First-principles data

crystal  space group  system  functional  result  measured
BeCdSSe  Pmm2, orthorhombic  -  TASK  theoretical smallest direct gap 2.970 eV  -
ZrSnPtS₆  P3m1, trigonal  +1.5% shear strain between [1-100] and [0001]  HSE06+D3(BJ)  theoretical smallest direct gap 1.834 eV; energy relative to the unstrained cell 0.257 meV/atom; shear stress 0.268 GPa  -
MgPb₂S₃  P3m1, trigonal  -  CAM-B3LYP  theoretical smallest direct gap 4.338 eV  -
W₃MoSe₂Te₆  P3m1, trigonal  -  r²SCAN+rVV10  theoretical smallest direct gap 0.369 eV  -
AcAgOSe  P4/nmm, tetragonal  +1.5% biaxial strain in the (110) plane, other dimensions held  HSE  theoretical smallest direct gap 1.887 eV  -
Y₂O₂S (yttrium oxysulfide)  C2/c, monoclinic  on the lattice of Bi2O2S  r²SCAN  theoretical smallest direct gap 2.577 eV  -
Ag₂PbGeCl₆  R3, rhombohedral  -  HSE  theoretical smallest direct gap 4.304 eV  -
TaNbO₂Br₄I₂  Cm, monoclinic  +0.8% uniaxial strain along [001]  HSEsol  theoretical smallest direct gap 1.788 eV  -
RbZnInBr₆  P312, trigonal  -  HSE  theoretical smallest direct gap 3.963 eV  -
In₄BAs₅  I4̄, tetragonal  -  PBE0  theoretical smallest direct gap 1.427 eV  -
NaLuO2  P63/mmc  +2% uniaxial strain along [1-100]  HSE  theoretical smallest direct gap 5.181 eV  -
InHSe  P-1  -  HSE06+D3(BJ)  theoretical smallest direct gap 2.259 eV  -
InBr (indium(I) bromide)  Fm3̄m, cubic  -  DSH  theoretical smallest direct gap 2.106 eV  InBr (Cmcm): smallest direct gap = 2.33 eV (2 K, polarised reflection)
Lu2Te3  P21/m  -  GGA-PBEsol  theoretical smallest direct gap 0.530 eV  -
Ba₂SrZnS₄  Cmmm, orthorhombic  -  HSE  theoretical smallest direct gap 2.195 eV  -
TlCl₂Br  Cm, monoclinic  at 1.5 GPa  HSE06+D3  theoretical smallest direct gap 2.997 eV  -
K₂GaH₅  P4/mmm, tetragonal  -  HSE  theoretical smallest direct gap 2.501 eV  -
CaZr₂TeO₈  Cmmm, orthorhombic  -3% biaxial strain in the (001) plane  HSEsol  theoretical smallest direct gap 4.825 eV; energy relative to the unstrained cell 24.96 meV/atom; mean in-plane stress, positive in tension -10.98 GPa  -
CsNa₂RhCl₆  R3̄, rhombohedral  at 4 GPa  HSE  theoretical smallest direct gap 3.777 eV  -
Cd₅S₄Se  Cm, monoclinic  -  M08-HX  theoretical smallest direct gap 4.005 eV  -
MgPbCdZnTe₄  P2/m, monoclinic  on the lattice of MgPbCdSnTe4  LAK  theoretical smallest direct gap 0.863 eV  -
Sn₃HfO₈  C2/m, monoclinic  -  optB88-vdW  theoretical smallest direct gap 2.053 eV  -
Sn3GeO8  Cmmm  -  EV93  theoretical smallest direct gap 1.455 eV  -
BaZrV₂O₈  P3̄m1, trigonal  -  HSE  theoretical smallest direct gap 4.642 eV  -
Cd₂HfSnO₆  R3, rhombohedral  +3% biaxial strain in the (0001) plane, other dimensions held  GGA-PBEsol  theoretical smallest direct gap 1.576 eV  -
BaPb₃O₄  I4mm, tetragonal  -  MN15-L  theoretical smallest direct gap 2.541 eV  -
B₂AsSb  R3m, rhombohedral  on the lattice of B2PSb  rSCAN  theoretical smallest direct gap 1.581 eV  -
HfSn₂O₆  P3̄1m, trigonal  +1.2% uniaxial strain along [0001]  r²SCAN  theoretical smallest direct gap 3.734 eV  -
BaGaPO  P3m1, trigonal  -  GW (G₀W₀@r²SCAN)  theoretical smallest direct gap 2.764 eV  -
In3AlP2As2  Amm2  -  GGA-PBEsol  theoretical smallest direct gap 0.501 eV  -
MgHgZn3Te5  R3m  -  HSE  theoretical smallest direct gap 1.319 eV  -
wurtzite InP  P63mc  +0.5% uniaxial strain along [1-100]  HSE  theoretical smallest direct gap 1.423 eV  InP (P63mc): band gap = 1.42 eV (nanostructure, 300 K, photoluminescence)